| compound | symmetry | case | method | remark | result | measured |
|---|---|---|---|---|---|---|
| GaPtLaSi | Cmcm, orthorhombic | - | r2SCAN | - | computed band gap 0.00 eV | - |
| Cu3CrLa2P4 | P-4m2, tetragonal | at the lattice parameters of La2CrIr3P4 | LDA+SOC | - | largest spin moment on one atom 3.051 μB; largest orbital moment on one atom, in size 0.011 μB | - |
| Zr3TiAs4 | P3m1 | - | LDA | - | density of states within about 0.2 eV of the Fermi level 0.366 states/eV per atom | - |
| WC-type tantalum nitride | - | -3.6% biaxial strain parallel to (10-10), zero out-of-plane strain | r2SCAN | - | mean distance to the nearest neighbour 2.161 Å; shortest distance from Ta to its first shell of neighbours 2.161 Å; longest distance from Ta to its first shell of neighbours 2.185 Å | - |
| AlIrBa2 | R3m, rhombohedral | - | HSE06 | - | volume 37.3 Å³/atom | - |
| ordered GaI0.5Br0.5 | C2/m, monoclinic | -0.8% isotropic strain within the (001) plane | HSE06+D3 | - | lattice constant a 8.853 Å; lattice constant b 4.584 Å; lattice constant c 14.42 Å; density 4.054 g/cm³; mean distance to the nearest neighbour 2.552 Å; shortest distance from Br to its first shell of neighbours 2.557 Å | - |
| RuIr3O8 | Immm, orthorhombic | +2% [100] uniaxial strain | r2SCAN | - | density of states within about 0.4 eV of the Fermi level 0.460 states/eV per atom; uniaxial stress, positive in tension 10.41 GPa | - |
| Ga3AgFe2 | P4/mmm, tetragonal | non-spin-polarized | r2SCAN | - | density of states within about 0.4 eV of the Fermi level 0.857 states/eV per atom | - |
| GaNa3Te4 | I-42m, tetragonal | - | PET-OMat-S (machine-learned potential) | doubtful: it relaxed to a cell whose proportions differ from the given one's by over 8% | lowest optical phonon at the zone centre (negative if imaginary) -56.19 cm⁻¹ | - |
| Nb5Te4 | I4/m, tetragonal | under +2.25% shear between [001] and [100] | r2SCAN | - | mean distance to the nearest neighbour 2.806 Å; shortest distance from Te to its first shell of neighbours 2.789 Å; longest distance from Te to its first shell of neighbours 3.019 Å | - |
| MoWAs2Br2 | P3m1, trigonal | -2% isotropic strain within the (0001) plane | PET-MAD-S 1.6+D3(BJ) (machine-learned potential) | - | volume 20.2 Å³/atom | - |
| Ir3Al3Si | R-3m | - | PBEsol | - | computed band gap 0.00 eV | - |
| ScBaB2O6 | R-3, rhombohedral | +2% [1-100] uniaxial strain | PBEsol | - | density of states within about 0.2 eV of the Fermi level 0.556 states/eV per atom; energy relative to the unstrained cell 1.860 meV/atom; uniaxial stress, positive in tension 2.458 GPa | - |
| AlVCo | I4mm, tetragonal | - | MACE-MPA-0 (machine-learned potential) | - | shear modulus (Hill average) 81.19 GPa; Young's modulus (Hill average) 208.9 GPa; elastic constant C11 240.2 GPa; elastic constant C12 101.6 GPa; elastic constant C13 137.9 GPa; elastic constant C33 237.5 GPa | - |
| HfAg2SeO6 | Fm-3m, cubic | - | HSE06 | - | volume 11.3 Å³/atom | - |
| SrGeN2O8 | C2/m, monoclinic | - | PBEsol | without LO-TO splitting | top optical phonon 1118 cm-1 | - |
| HfPtTe4 | P2/m | - | PBEsol+SOC | - | density of states within about 0.2 eV of the Fermi level 0.482 states/eV per atom | - |
| scandium phosphide | P6_3/mmc, hexagonal | - | PET-OMat-S (machine-learned potential) | - | volume 19.4 Å³/atom | ScP (Fm-3m): volume = 18.74 Å³/atom (diffraction) |
| NiK4O4 | C2/m, monoclinic | ferromagnetic (110) planes stacked antiferromagnetically | HSE06 | - | net moment 0.00 μB/atom | - |
| AlYLa2O6 | I4/m, tetragonal | - | RPA@r2SCAN | - | energy of formation -3.59 eV/atom | - |
| Sr4As2ClBr | P-1 | at 3 GPa | HSE06 | - | longest distance from Br to its first shell of neighbours 3.250 Å; change in volume -7.343 % | - |
| CCl2F3I | Cmce, orthorhombic | +2.4% [001] uniaxial strain | SOGGA11-X | - | computed band gap 5.26 eV | - |
| Nb2Co2Al | Immm | - | PBEsol | - | lowest optical phonon at the zone centre (negative if imaginary) 115.8 cm⁻¹ | - |
| Sr2Ca2Sb2Se | I4/mmm | on the lattice of Sr2Ca2Sb2S | HSE06 | - | mean distance to the nearest neighbour 2.924 Å; mean distance from the Se site to its 4 nearest neighbours 2.595 Å | - |